Benchmark for CsAg3S2 (C2/m)

Volume. Calculations give 25.31 Å³/atom with MACE-MPA-0 (machine-learned potential), 25.1 Å³/atom with PET-OMat-S (machine-learned potential), 21.63 Å³/atom with PET-OMAD-S+D3(BJ) (machine-learned potential), 23.7 Å³/atom with r²SCAN+rVV10, 23.13 Å³/atom with PBEsol, 25.16 Å³/atom with PBE, 24.45 Å³/atom with r²SCAN and 22.01 Å³/atom with PBEsol+D3(BJ). Experiment gives 24.09 Å³/atom (diffraction).